With GGA-PBEsol, we obtain for simple hexagonal Sn a ρ$_{calc}$ of 7.342 g/cm³, an average nearest-neighbor distance of 3.001 Å, a unit cell dimension a of 3.214 Å, a cell length c of 3.001 Å and an avg. NN distance at the Sn site (8 neighbors) of 3.161 Å. Measurements on Sn (white, tetragonal, I41/amd) find a density of 7.31 g/cm³ (298 K).
With GGA-PBE, we obtain for RuHfCaSrO$_6$ (F$\bar{4}$3m, No. 216) a ρ$_{calc}$ of 6.419 g/cm³, an average nearest-neighbor distance of 2.157 Å, a unit cell dimension a of 8.045 Å and an avg. NN distance at the Ru site (6 neighbors) of 1.976 Å.
Calculations on InAlPSb (R3m) with GGA-PBE yield a ρ$_{calc}$ of 4.366 g/cm³, an average nearest-neighbor distance of 2.585 Å, a unit cell dimension a of 4.264 Å, a cell length c of 21.35 Å and an avg. NN distance at the Al site (4 neighbors) of 2.575 Å.
With r²SCAN, we obtain for Ag (Im-3m) a ρ$_{calc}$ of 10.24 g/cm³, an average nearest-neighbor distance of 2.833 Å, a unit cell dimension a of 3.271 Å and an avg. NN distance at the Ag site (8 neighbors) of 2.833 Å. In experiments on Ag (cubic close-packed, Fm-3m), the density is 10.5 g/cm³.
With GGA-PBE, we obtain for Mo$_3$Ta$_2$CN$_4$ (P3m1, No. 156) a ρ$_{calc}$ of 11.27 g/cm³, an average nearest-neighbor distance of 2.198 Å, a unit cell dimension a of 2.924 Å, a cell length c of 14.29 Å and an avg. NN distance at the Mo site (6 neighbors) of 2.198 Å.
Calculations on Sn$_2$CSi$_5$ (P$\bar{4}$2m, No. 111) with r²SCAN yield a ρ$_{calc}$ of 4.002 g/cm³, an average nearest-neighbor distance of 2.202 Å, a unit cell dimension a of 5.386 Å, a cell length c of 5.577 Å and an avg. NN distance at the C site (4 neighbors) of 2.027 Å.
With GGA-PBE, we obtain for vacancy-ordered double perovskite K2PtBr6 (Fm-3m) a ρ$_{calc}$ of 4.231 g/cm³, an average nearest-neighbor distance of 2.776 Å, a unit cell dimension a of 10.57 Å and a mean first-shell distance ⟨R⟩ for the Br site of 2.501 Å. In experiments on it, the density is 4.66 g/cm³ and a = 10.293 Å (K2PtCl6 type).
With GGA-PBE, we obtain for Heusler AlRu$_2$Ti a ρ$_{calc}$ of 8.158 g/cm³, an average nearest-neighbor distance of 2.636 Å, a unit cell dimension a of 6.087 Å and an avg. NN distance at the Ti site (8 neighbors) of 2.636 Å.
With GGA-PBEsol, we obtain for marcasite-type RuAs2 (Pnnm) a ρ$_{calc}$ of 8.380 g/cm³, an average nearest-neighbor distance of 2.435 Å, a unit cell dimension a of 5.431 Å, a unit cell dimension b of 6.171 Å, a cell length c of 2.967 Å and an avg. NN distance at the Ru site (6 neighbors) of 2.457 Å. Experiment gives it a density of 8.364 g/cm³ (loellingite, 298 K) and a = 5.428, b = 6.183, c = 2.969 Å (diffraction, on the paper's own axes).
With GGA-PBEsol, we obtain for SnAlMn$_6$C$_2$ (P4/mmm, No. 123) a ρ$_{calc}$ of 7.545 g/cm³, an average nearest-neighbor distance of 2.056 Å, a unit cell dimension a of 5.376 Å, a cell length c of 3.802 Å and an avg. NN distance at the Al site (12 neighbors) of 2.669 Å.
Calculations on wurtzite BeSe with GGA-PBE yield a ρ$_{calc}$ of 4.196 g/cm³, an average nearest-neighbor distance of 2.242 Å, a unit cell dimension a of 3.653 Å, a cell length c of 6.024 Å and an avg. NN distance at the Se site (4 neighbors) of 2.245 Å. Experiment gives BeSe (sphalerite, F-43m) a density of 4.315 g/cm³.
Calculations on TiO2 (P3221) with GGA-PBEsol yield a ρ$_{calc}$ of 2.243 g/cm³, an average nearest-neighbor distance of 1.808 Å, a unit cell dimension a of 5.713 Å, a cell length c of 6.274 Å and an avg. NN distance at the Ti site (4 neighbors) of 1.808 Å. In the lab, TiO2 (rutile, P42/mnm) shows a density of 4.17 g/cm³.